Simulation summary

| formula | space group | case | lab value | theory | remark | result |
|---|---|---|---|---|---|---|
| monoclinic Al6 Cu1 Ni2 Pt3 | P2/m | - | - | HSE06 | - | mean density of states in a window of roughly ±0.4 eV centred on EF 0.247 states/eV per atom |
| tetragonal Ca4 Ge1 Te5 | I4 | - | - | TPSS | doubtful | effective mass of electrons 0.40 m₀ |
| Ga2BN3 | Imm2 | (100) surface, 8.8 Å film | - | HSE06 | - | calculated min. direct gap 3.445 eV |
| Ti3Nb13 | Amm2 | Sc substituting for Nb (site 3 of 7), 1 in 26 | - | PBEsol | - | substitutional energy 0.5 eV |
| tetragonal spinel nickel(II) chromite | - | - | a = 5.84, c = 8.423 Å (body-centred tetragonal spinel, 300 K, powder XRD) | PBEsol | doubtful | length of lattice vector a 5.807 Å; lattice parameter c 8.208 Å |
| orthorhombic Cd1 Mg1 Te2 (100) | Pmn2_1 | 11.4 Å film | - | r2SCAN | - | electron affinity 3.4 eV |
| Co3 Sn1 Ta2 | - | (10-10) surface slab, about 13 Å thick (on the ordered crystal's own axes) | - | HSE06 | - | calculated energy band gap 0.0 eV |
| rhombohedral Ge4 N8 Si1 Sn1 | R3m | - | - | PBEsol | - | volume per atom 10 Å^3/atom |
| monoclinic Cd1 P1 Sb1 (100) | C2 | 6.6 Å film | - | PBEsol | - | electron affinity 4.5 eV |
| cubic Fe1 Ru2 Ta1 (110) | Fm-3m | 6.5 Å film | - | vdW-DF2 | - | surface energy γ 2.0 J m-2 |
| tetragonal Cr1 Mn3 V4 | P4/mmm | tungsten incorporated on the chromium sublattice (W(Cr)), 1 in 4 | - | r2SCAN+rVV10 | doubtful: the average over energy may be far from the value at the Fermi level itself, and can even change the other way | mean density of states in a window of roughly ±0.4 eV centred on EF 0.515 states/eV per atom |
| ScNi5Al4 | P4/mmm | Mn substituting for Ni (14-fold site), 1 in 20 | - | SevenNet-0 (machine-learned potential) | - | substitutional energy 0.7 eV |